DFT results

1. hexagonal CoNi5 [P-62m], same cell size and shape as CoPd5: DFT (r2SCAN) (remark: doubtful: the result may have an error that comes from the set-up or the analysis; without LO-TO splitting) top optical phonon 139 cm⁻¹
2. tetragonal Zr5Zn [P4/mmm]: PET-MAD-S 1.6 (machine-learned potential) (remark: without LO-TO splitting) top optical phonon 178 cm⁻¹
3. scheelite-type BaWO4, external pressure of 1.5 GPa: DFT (PBEsol) (remark: without LO-TO splitting) top optical phonon 924 cm⁻¹ [lab value: BaWO4 (scheelite, I41/a) at ambient pressure: highest zone-centre phonon = 926 cm⁻¹ (single crystal, 300 K, Raman scattering)]
4. orthorhombic AlB2P2As [Imm2], +1% isotropic strain within the (100) plane: DFT (PBEsol) (remark: without LO-TO splitting) top optical phonon 680 cm⁻¹
5. monoclinic Al4GaNPAs3 [Cm]: GFN1-xTB (tight binding) (remark: without LO-TO splitting) top optical phonon 485 cm⁻¹
6. orthorhombic ordered Nb0.5Ta0.5Mo2 [Cmmm], applied [100]–[001] shear of +3%: PET-OMat-S (machine-learned potential) (remark: without LO-TO splitting) top optical phonon 258 cm⁻¹
7. tetragonal Cs2KRbCa4Sb4 [I4mm]: DFT (r2SCAN) (remark: without LO-TO splitting) top optical phonon 225 cm⁻¹
8. tetragonal MoFe3Si2 [P4/mmm], +1.6% [001] uniaxial strain, lateral dimensions fixed: DFT (PBEsol) (remark: without LO-TO splitting) top optical phonon 420 cm⁻¹
9. AlGaTe3 [Cc], +2% biaxial strain in the (100) plane, other dimensions held: HSE12s (remark: without LO-TO splitting) top optical phonon 340 cm⁻¹
10. L12 Ni3Co [Pm-3m]: MEAM (force field) (remark: without LO-TO splitting) top optical phonon 317 cm⁻¹
11. tetragonal Nb3Te2 [I4/mmm], -2% isotropic strain within the (001) plane: r2SCAN+D3(BJ) (remark: without LO-TO splitting) top optical phonon 269 cm⁻¹
12. Cs2SnHgCl6 [R-3]: DFT (PBEsol) (remark: without LO-TO splitting) top optical phonon 226 cm⁻¹
13. rhombohedral SnAs2Te4 [R-3m]: DFT (LDA) (remark: without LO-TO splitting) top optical phonon 187 cm⁻¹
14. cubic Ba2AlTaO6 [Fm-3m], external pressure of 8 GPa: DFT (r2SCAN) (remark: without LO-TO splitting) top optical phonon 826 cm⁻¹
15. orthorhombic CsGeBr3 [Pnma]: hybrid DFT (HSE06) (remark: without LO-TO splitting) top optical phonon 209 cm⁻¹ [lab value: CsGeBr3 (R3m): highest zone-centre phonon = 160 cm⁻¹ (powder, unpolarised Raman)]
16. ZnHgSe2 [Cm], -1% uniaxial strain along [001]: Stillinger-Weber (force field) (remark: without LO-TO splitting) top optical phonon 315 cm⁻¹